First-principles data

Ta$_3$Nb (#225) was studied in GGA-PBE, where its density equals 14.47 g/cm³, its mean distance to the nearest neighbour equals 2.872 Å, its lattice constant a equals 6.634 Å, its mean distance from Ta to its 8 nearest neighbours equals 2.872 Å and its mean distance from Nb to its 8 nearest neighbours equals 2.872 Å.

Ge$_4$Te$_3$S (#221) was studied in GGA-PBE, where its density equals 5.713 g/cm³, its mean distance to the nearest neighbour equals 2.948 Å, its lattice constant a equals 5.897 Å, its mean distance from S to its 6 nearest neighbours equals 2.948 Å and its mean distance from Te to its 6 nearest neighbours equals 2.948 Å.

Within GGA-PBE, Be$_2$ZnCdSe$_3$Te (#25) is found to have a density of 5.061 g/cm³, a mean distance to the nearest neighbour of 2.386 Å, a lattice constant a of 3.953 Å, a lattice constant b of 8.069 Å, a lattice constant c of 5.764 Å and a mean distance from Cd to its 4 nearest neighbours of 2.711 Å.

Within r²SCAN, Ge (#206) is found to have a density of 5.711 g/cm³, a mean distance to the nearest neighbour of 2.431 Å, a lattice constant a of 6.965 Å and a mean distance from Ge to its 4 nearest neighbours of 2.489 Å. Experiment gives it a density of 5846 kg/m³ (δ, cubic, metastable, decompressed from high pressure) and a = 6.932 Å (BC8, 298 K, metastable, recovered from high pressure, powder X-ray diffraction).

Within GGA-PBEsol, La$_2$ScInO$_6$ (#14) is found to have a density of 6.557 g/cm³, a mean distance to the nearest neighbour of 2.156 Å, a lattice constant a of 5.670 Å, a lattice constant b of 5.860 Å, a lattice constant c of 9.912 Å and a β of the conventional cell of 124.9 °.

Within r²SCAN, AgC (#194) is found to have a density of 6.497 g/cm³, a mean distance to the nearest neighbour of 1.946 Å and a mean distance from C to its 2 nearest neighbours of 1.298 Å.

Pd$_8$Sn$_3$PbGe$_4$ (#8) was studied in DFT-LDA, where its density equals 10.29 g/cm³, its mean distance to the nearest neighbour equals 2.550 Å, its lattice constant a equals 12.40 Å, its lattice constant b equals 7.095 Å, its lattice constant c equals 8.807 Å and its β of the conventional cell equals 134.7 °.

Within GGA-PBEsol, Ti3Pt3GeSi2 (P-62m) is found to have a density of 10.60 g/cm³, a mean distance to the nearest neighbour of 2.493 Å, a lattice constant a of 6.400 Å, a lattice constant c of 3.789 Å and a mean distance from Pt to its 12 nearest neighbours of 2.780 Å.

Within r²SCAN, vacancy-ordered double perovskite Cs2PtCl6 is found to have a density of 4.050 g/cm³, a mean distance to the nearest neighbour of 2.634 Å, a lattice constant a of 10.34 Å and a mean distance from Cl to its nearest neighbour of 2.340 Å. Measurements on it find a density of 4.197 g/cm³ and a = 10.215 Å (299 K, X-ray powder diffraction).

Within GGA-PBE, Al$_2$Ga$_2$AsPSb$_2$ (#6) is found to have a density of 4.322 g/cm³, a mean distance to the nearest neighbour of 2.495 Å, a lattice constant a of 7.256 Å, a lattice constant b of 4.189 Å, a lattice constant c of 7.271 Å and a β of the conventional cell of 109.3 °.

Mg$_2$TeSe (#115) was studied in GGA-PBE, where its density equals 3.475 g/cm³, its mean distance to the nearest neighbour equals 2.669 Å, its mean distance from Te to its 4 nearest neighbours equals 2.785 Å and its mean distance from Se to its 4 nearest neighbours equals 2.630 Å.

Within PBE+D3(BJ), TeSe$_5$ (#1) is found to have a density of 5.632 g/cm³, a mean distance to the nearest neighbour of 2.488 Å, a lattice constant a of 4.118 Å, a lattice constant b of 6.660 Å, a lattice constant c of 6.681 Å and a mean distance from Te to its 2 nearest neighbours of 2.637 Å.

IrRhO$_4$ (#65) was studied in GGA-PBE, where its density equals 9.191 g/cm³, its lattice constant a equals 6.387 Å, its lattice constant b equals 6.447 Å, its lattice constant c equals 3.151 Å, its mean distance from Rh to its 6 nearest neighbours equals 2.002 Å and its mean distance from Ir to its 6 nearest neighbours equals 1.983 Å.

YMn6SnGe5 (P-6m2, #187) was studied in GGA-PBE, where its density equals 7.630 g/cm³, its mean distance to the nearest neighbour equals 2.579 Å, its lattice constant a equals 5.206 Å, its lattice constant c equals 8.349 Å, its mean distance from Sn to its 6 nearest neighbours equals 2.633 Å and its mean distance from Ge to its 6 nearest neighbours equals 2.618 Å.

Within GGA-PBE, Sr$_2$TiSnO$_6$ (#225) is found to have a density of 5.566 g/cm³, a mean distance to the nearest neighbour of 2.151 Å, a lattice constant a of 8.054 Å and a mean distance from Sr to its 12 nearest neighbours of 2.848 Å.

Within GGA-PBE, InGa$_3$Te$_4$ (#97) is found to have a density of 5.843 g/cm³, a mean distance to the nearest neighbour of 2.857 Å, a lattice constant a of 8.374 Å, a lattice constant c of 6.763 Å, a mean distance from In to its 4 nearest neighbours of 3.451 Å and a mean distance from Ga to its 4 nearest neighbours of 2.938 Å.

beta-Co was studied in GGA-PBEsol (remark: doubtful), where its density equals 9.309 g/cm³. Experimentally, it has a density of 8.75 g/cm³ (β, fcc, 298 K).

Within GGA-PBE, cubic Nb$_3$Sn is found to have a density of 8.780 g/cm³, a mean distance to the nearest neighbour of 2.737 Å, a lattice constant a of 5.317 Å and a mean distance from Nb to its 14 nearest neighbours of 3.090 Å. When it is measured, the density is 8.92 g/cm³ (Cr3Si type, from X-ray cell, X-ray density) and a = 5.3 Å (powder, Debye-Scherrer X-ray diffraction).

Within GGA-PBEsol, Be$_4$La$_2$YScO$_{10}$ (#1) is found to have a density of 5.243 g/cm³, a mean distance to the nearest neighbour of 1.752 Å, a lattice constant a of 5.112 Å, a lattice constant b of 5.193 Å, a lattice constant c of 7.258 Å and a mean distance from Y to its 6 nearest neighbours of 2.314 Å.

Hf$_3$W$_3$Mo$_2$N$_8$ (#6) was studied in DFT-LDA, where its density equals 13.98 g/cm³, its mean distance to the nearest neighbour equals 2.166 Å, its lattice constant a equals 5.029 Å, its lattice constant b equals 5.666 Å, its lattice constant c equals 5.798 Å and its β of the conventional cell equals 90.03 °.

Na3Li3ZnGa2 (Cm) was studied in GGA-PBEsol, where its density equals 2.491 g/cm³, its mean distance to the nearest neighbour equals 2.733 Å, its lattice constant a equals 8.585 Å, its lattice constant b equals 4.996 Å, its lattice constant c equals 9.660 Å and its β of the conventional cell equals 108.6 °.

Within GGA-PBE, Nb$_3$Co$_3$Ni$_5$ (#8) is found to have a density of 9.032 g/cm³, a mean distance to the nearest neighbour of 2.555 Å, a lattice constant a of 8.262 Å, a lattice constant b of 3.647 Å, a lattice constant c of 9.469 Å and a β of the conventional cell of 105.1 °.

Within GGA-PBEsol, β-Lu$_2$Si$_2$O$_7$ is found to have a density of 6.226 g/cm³, a mean distance to the nearest neighbour of 1.739 Å, a lattice constant a of 6.746 Å, a lattice constant b of 8.836 Å, a lattice constant c of 4.741 Å and a β of the conventional cell of 102.0 °. In experiments on it, the density is 6.1 g/cm³ (type C (monoclinic), powder, X-ray density) and a = 6.762, b = 8.835, c = 4.711 Å (293 K, X-ray diffraction, on the paper's own axes).

Within r²SCAN, PbSi$_2$Ge$_3$ (#31) is found to have a density of 5.488 g/cm³, a mean distance to the nearest neighbour of 2.432 Å, a lattice constant a of 4.091 Å, a lattice constant b of 12.25 Å, a lattice constant c of 5.811 Å and a mean distance from Pb to its 4 nearest neighbours of 2.671 Å.